{"formula": "ZrGeO4 (zirconium germanate)", "sg": "I41/amd", "case": "+1% equibiaxial strain in (001)", "measured": "unstrained ZrGeO4 (I41/a): volume = 10.41 Å³/atom (diffraction)", "xc": "optB88-vdW", "average volume per atom [Å3/atom]": 12.3}
{"formula": "Hf4PbGe", "sg": "I422", "xc": "r²SCAN", "average volume per atom [Å3/atom]": 21.1}
{"formula": "LaZn3Si", "sg": "I4mm", "xc": "PET-OMat-S (machine-learned potential)", "average volume per atom [Å3/atom]": 19.1}
{"formula": "V3Cr2W7", "sg": "Immm", "case": "+1.2% biaxial strain in the (100) plane", "xc": "HSE06", "average volume per atom [Å3/atom]": 14.5}
{"formula": "AlB2N3", "sg": "P3m1", "xc": "PET-OMat-S (machine-learned potential)", "average volume per atom [Å3/atom]": 7.5}
{"formula": "L11 PdAg", "sg": "R-3m", "xc": "HISS", "average volume per atom [Å3/atom]": 16.2}
{"formula": "CaPd7", "sg": "Fm-3m", "xc": "PBEsol", "average volume per atom [Å3/atom]": 15.4}
{"formula": "Ir2Cu2Ni", "sg": "C2/m", "xc": "r²SCAN", "average volume per atom [Å3/atom]": 12.7}
{"formula": "CaCdCu4O6", "sg": "Pmm2", "case": "+3% biaxial strain in the (100) plane", "xc": "PBEsol", "average volume per atom [Å3/atom]": 12.4}
{"formula": "ZnGa2SeSTe2", "sg": "P1", "case": "-3% equibiaxial strain in (100)", "xc": "PBEsol", "average volume per atom [Å3/atom]": 24.9}
{"formula": "HfCu2", "sg": "P6/mmm", "xc": "PET-OMat-S (machine-learned potential)", "average volume per atom [Å3/atom]": 15.1}
{"formula": "Y4Au3Li", "sg": "P4/mmm", "case": "+2.4% equibiaxial strain in (001)", "xc": "PBEsol", "average volume per atom [Å3/atom]": 23.5}
{"formula": "PbCrF6", "sg": "R-3", "xc": "PBEsol", "remark": "doubtful", "average volume per atom [Å3/atom]": 15.3}
{"formula": "Ga3AlP4", "sg": "R3m", "case": "-2.4% strain applied along the [0001] axis", "xc": "GFN1-xTB (tight binding)", "average volume per atom [Å3/atom]": 21.9}
{"formula": "CsNO2 (cesium nitrite)", "sg": "Imm2", "xc": "PBEsol", "average volume per atom [Å3/atom]": 24.8}
{"formula": "AlTe (aluminum monotelluride)", "sg": "Fm-3m", "xc": "OFR2", "average volume per atom [Å3/atom]": 24.3}
{"formula": "LaRhGa", "sg": "Amm2", "xc": "r²SCAN", "average volume per atom [Å3/atom]": 22.6}
{"formula": "Cs5K3S2Se2", "sg": "Cm", "case": "-2.4% strain applied along the [100] axis", "xc": "PET-OMat-S (machine-learned potential)", "average volume per atom [Å3/atom]": 44.4}
{"formula": "Ba2SrInN", "sg": "P4/mmm", "xc": "MACE-MPA-0 (machine-learned potential)", "average volume per atom [Å3/atom]": 34.4}
{"formula": "ZnO (zinc oxide)", "case": "-1% strain applied along the [1-100] axis", "measured": "unstrained ZnO (P63mc): volume = 11.90 Å³/atom (298 K, diffraction)", "xc": "r2SCAN+D3(BJ)", "average volume per atom [Å3/atom]": 11.7}
{"formula": "Cd3ZnO4", "sg": "R3m", "xc": "r²SCAN", "average volume per atom [Å3/atom]": 15.1}
{"formula": "NbAl", "sg": "C2/m", "xc": "SCAN+rVV10", "average volume per atom [Å3/atom]": 16.5}
{"formula": "HgZnTe2", "sg": "I-42d", "case": "at 4.5 GPa", "xc": "LDA", "average volume per atom [Å3/atom]": 27.6}
{"formula": "2H-gallium phosphide", "case": "under 1 GPa", "measured": "GaP (F-43m) at ambient pressure: volume = 20.24 Å³/atom (diffraction)", "xc": "PBEsol", "average volume per atom [Å3/atom]": 19.8}
{"formula": "Ba3Lu2O7", "sg": "I4/mmm", "case": "+1% biaxial strain in the (110) plane", "xc": "PBEsol", "average volume per atom [Å3/atom]": 16.5}
{"formula": "ZnGe", "sg": "C2/m", "xc": "r²SCAN", "remark": "doubtful: it relaxed to a cell whose proportions differ from the given one's by over 8%", "average volume per atom [Å3/atom]": 19.3}
{"formula": "B3 aluminum phosphide", "xc": "r2SCAN+D3(BJ)-ATM", "average volume per atom [Å3/atom]": 20.4}
{"formula": "TiNb", "sg": "Fd-3m", "xc": "MS0", "average volume per atom [Å3/atom]": 17.4}
{"formula": "LaCoNiAs2", "sg": "I-4m2", "case": "-1% strain applied along the [001] axis", "xc": "rMS-RPBEl", "remark": "doubtful: it relaxed to a cell whose proportions differ from the given one's by over 8%", "average volume per atom [Å3/atom]": 17.4}
{"formula": "BeZnSn2As4", "sg": "I-42m", "xc": "MACE-MPA-0 (machine-learned potential)", "average volume per atom [Å3/atom]": 24.4}
{"formula": "hcp Au", "sg": "P63/mmc", "measured": "volume = 17.77 Å³/atom (diffraction)", "xc": "PBEsol", "average volume per atom [Å3/atom]": 17.0}
{"formula": "Bi2O2Se (bismuth oxyselenide)", "sg": "I4/mmm", "case": "-1% strain applied along the [100] axis", "measured": "unstrained Bi2O2Se (I4/mmm): volume = 18.49 Å³/atom (diffraction)", "xc": "PET-OMat-S (machine-learned potential)", "average volume per atom [Å3/atom]": 19.0}